First-principles data

1T-CrTe2 was studied in rVV10, where its lowest optical-branch frequency at the BZ center (negative for an imaginary mode) equals 99.09 1/cm.
FeCoPtNi (Pmmm) (at 6 GPa) was studied in DFT (PBE), where its N(E) within ~0.2 eV of EF equals 0.664 states/eV per atom, its DOS spin polarization near EF equals -48.37 % and its largest local magnetic moment (spin contribution) equals 2.856 μB.
Within PBE+D3(BJ), MoSeTe (P-6m2) (remark: without LO-TO splitting) is found to have a maximum zone-center phonon frequency (no LO-TO splitting) of 337 1/cm.
When Cu2ZnSnSe4 (I-4) at ambient pressure is measured, the band gap is 1.0 eV (direct). stannite-type Cu2ZnSnSe4 (at 6 GPa) was studied in DFT (PBE), where its theoretical electronic band gap equals 0.0 eV.
Co3PdSi4 (R3) was studied in r2SCAN meta-GGA, where its a equals 6.325 angstrom, its cell parameter along the c axis equals 7.886 angstrom, its crystallographic density Dx equals 7.212 g/cc and its average distance from each atom to its closest neighbor equals 2.329 angstrom.
AgNa3O2 (R-3m) was studied in MACE-MPA-0+D3(BJ) (machine-learned potential), where its lowest optical-branch frequency at the BZ center (negative for an imaginary mode) equals -106.3 1/cm.
MgZnW2O6 (R3) was studied in r2SCAN meta-GGA, where its heat of formation equals -2.0 eV/atom.
In the lab, HgSe (F-43m) shows a bulk modulus of 50 GPa. Within r2SCAN meta-GGA, tiemannite (HgSe) is found to have a bulk modulus B0 of 50 GPa.